First-principles data

When AlGaPSb in R3m, no. 160 is calculated with GGA-PBE, the DOS within ~0.2 eV of E<sub>F</sub> is 0.030 states/eV per atom.
When Ga<sub>2</sub>SSe in Pmn2<sub>1</sub>, no. 31 is calculated with GGA-PBE, the static k value is 12.4.
We ran GGA-PBEsol on the (110) facet of Heusler GaLiPd<sub>2</sub> (d<sub>slab</sub> = 4.2 Å) and found that its DOS within ~0.2 eV of E<sub>F</sub> is 0.367 states/eV per atom.
We ran MEAM (force field) on the (110) facet of MoSi2-type Al<sub>2</sub>Fe (d<sub>slab</sub> = 10.5 Å) and found that its E<sub>surf</sub> is 1.06 J/m^2.
When the (110) facet of intermetallic Mo<sub>2</sub>Co<sub>2</sub>Ni in I4/mmm, no. 139 (d<sub>slab</sub> = 5.5 Å) is calculated with PET-OMat-S (machine-learned potential), the E<sub>surf</sub> is 2.62 J/m^2.
We ran GGA-PBE on the (100) facet of TaVP<sub>2</sub> (tantalum vanadium phosphide) in Imm2, no. 44 (d<sub>slab</sub> = 8.1 Å) and found that its workfunction is 4.71 eV.
When the (100) facet of tetragonal zirconium dioxide (d<sub>slab</sub> = 7.2 Å) is calculated with HSE06@PBE, the E<sub>vac</sub> − E<sub>VBM</sub> is 7.21 eV.
We ran GGA-PBE on the (11-20) facet of silver tin diselenide in R-3m, no. 166 (d<sub>slab</sub> = 4.1 Å) and found that its calculated energy band gap is 0.00 eV.
We ran GGA-PBE on the (11-20) facet of EuGe2-type calcium disilicide in P-3m1, no. 164 (d<sub>slab</sub> = 7.8 Å) and found that its workfunction is 3.82 eV.
We ran WC on the (100) surface of eta2-AlCu in C2/m (15.9 Å film) (remark: doubtful: it includes the strain energy of another functional's geometry) and found that its E<sub>surf</sub> is 1.89 J/m^2.
We ran r2SCAN meta-GGA on a neutral Ru vacancy in TiRu2Al in P4/mmm (32-atom cell) (remark: doubtful) and found that its DOS within ~0.4 eV of E<sub>F</sub> is 0.493 states/eV per atom.
We ran GGA-PBE on the (010) facet of AlAsGa<sub>2</sub>P<sub>2</sub> in Cm, no. 8 (d<sub>slab</sub> = 5.9 Å) and found that its calculated energy band gap is 0.35 eV.
We ran GGA-PBE on Sn2Si4C5Ge in Pm and found that its mean interatomic distance between tin and its 4 nearest neighbouring atoms is 2.219 Å.
When a sheet of lead monoxide in Pmn2<sub>1</sub>, no. 31 (4-layer slab) is calculated with r2SCAN+D3(BJ), the hole effective mass (harmonic mean over directions) is 2.428 mₑ.
We ran GGA-PBEsol on SrBaZr<sub>2</sub>O<sub>6</sub> (strontium barium zirconium oxide) in P4/mmm, no. 123 and found that its a-axis length is 4.162 Å, its unit cell dimension c is 8.322 Å, its calculated density is 5.799 g cm⁻³, its mean nearest-neighbour (NN) spacing is 2.244 Å and its mean interatomic distance between strontium and its 12 nearest neighbouring atoms is 2.917 Å.
We ran r2SCAN meta-GGA on neutral Al on the Y site in intermetallic Y<sub>2</sub>Ni<sub>8</sub>GaAl in Cmmm, no. 65 (36-atom supercell) and found that its DOS within ~0.4 eV of E<sub>F</sub> is 0.639 states/eV per atom.
We ran HSE06@PBE on zincblende calcium sulphide and found that its calculated maximum bandgap in the neighbourhood of the Fermi energy is 4.537 eV and its calculated ε(lowest unoccupied) − ε(highest occupied) is 4.537 eV. Experiment gives CaS (Fm-3m) a band gap of 4.4 eV.
When the (100) facet of FeB-type titanium monosilicide in Pnma, no. 62 (d<sub>slab</sub> = 9.7 Å) is calculated with rVV10, the workfunction is 3.25 eV.
We ran GGA-PBE on CaHfO2F2 in R3m and found that its mean atomic volume is 12.5 Å3/atom.
We ran GGA-PBE on a neutral N vacancy in WC-type NbN in P-6m2 (54-atom cell, Nb-rich) and found that its formation enthalpy is 1.91 eV.
We ran DFT-LDA on the (110) facet of rhodium metal (d<sub>slab</sub> = 5.3 Å) (remark: doubtful: it includes the strain energy of another functional's geometry) and found that its E<sub>surf</sub> is 3.11 J/m^2.
We ran GGA-PBE on AsKMg<sub>3</sub>O<sub>3</sub>Zn in Amm2, no. 38 and found that its calculated density is 3.118 g cm⁻³, its mean nearest-neighbour (NN) spacing is 2.122 Å, its a-axis length is 4.297 Å, its lattice constant b is 6.625 Å, its unit cell dimension c is 11.24 Å and its mean interatomic distance between zinc and its 2 nearest neighbouring atoms is 2.008 Å.
We ran GGA-PBE on the (100) surface of SrCu2Sb2 in P4/nmm (6.8 Å film) and found that its workfunction is 3.82 eV.
When a neutral N monovacancy in AlAsGaN in R3m, no. 160 (28-atom supercell) is calculated with GGA-PBE, the average outward relaxation of the first-neighbor shell around the defect is -0.172 Å and the displacement d<sub>max</sub> of the most displaced host atom is 1.678 Å.
We ran GGA-PBE on VTiSi<sub>2</sub> (vanadium titanium silicide) in Pmmm, no. 47 and found that its DOS within ~0.4 eV of E<sub>F</sub> is 0.707 states/eV per atom.
When GeO<sub>4</sub>Ti in Pmn2<sub>1</sub>, no. 31 is calculated with HSEsol, the calculated minimum direct energy gap is 3.252 eV.
When the (010) facet of W<sub>2</sub>MoCrN<sub>4</sub> (tungsten molybdenum chromium nitride) in Cm, no. 8 (d<sub>slab</sub> = 7.1 Å) is calculated with GGA-PBEsol, the E<sub>surf</sub> is 2.36 J/m^2.
We ran MS2 on the (110) facet of aluminum antimonide (d<sub>slab</sub> = 8.8 Å) and found that its electron affinity (EA) is 4.11 eV. As measured, it has an electron affinity of 3.6 eV ((110) face, photoelectric threshold minus the band gap).
We ran GGA-PBEsol on a (10-10) film of aluminum nitride (with a thickness of about 8 Å) and found that its electron affinity (EA) is 3.13 eV.
We ran LDA (VWN) on the (111) facet of intermetallic TiAg<sub>3</sub> in Pm-3m, no. 221 (d<sub>slab</sub> = 4.7 Å) and found that its magnetization M is 0.32 Bohr magnetons per atom.
We ran r2SCAN+D3(BJ) on a sheet of HfS<sub>2</sub>Se<sub>2</sub>Ti in P2/m, no. 10 (1-layer) and found that its energy of cleavage is 0.37 J/m^2.
We ran SevenNet-l3i5 (machine-learned potential) on pyrochlore lanthanum zirconate and found that its modulus of rigidity (Hill average) is 79.52 GPa, its isotropic Young's modulus in the Voigt–Reuss–Hill (VRH) scheme is 204.1 GPa, its elastic stiffness c11 is 261.8 GPa, its elastic stiffness c12 is 104.3 GPa and its elastic stiffness c44 is 80.02 GPa. When it is measured, the shear modulus is 94.2 GPa (pyrochlore, ceramic, 298 K, fully dense value, ultrasonic pulse-echo) and the Young's modulus is 239 GPa (powder).